When LaCo2B2 (space group I4/mmm) (pressurized to 12 GPa) is calculated with r2SCAN+SOC, the V/N is 12 Å^3/atom.
When BaMgIn2Ge (space group Imm2) is calculated with HSE12s, the V/N is 28 Å^3/atom.
When SrCa3O4 (space group Pm-3m) (+3% biaxial strain parallel to (001)) is calculated with PBEsol, the V/N is 15 Å^3/atom.
When Ba3SrNb2O9 (space group P-3m1) is calculated with HSE06, the V/N is 16 Å^3/atom. As measured, Ba3SrNb2O9 (P63/mmc) has a volume of 16.33 Å³/atom (diffraction).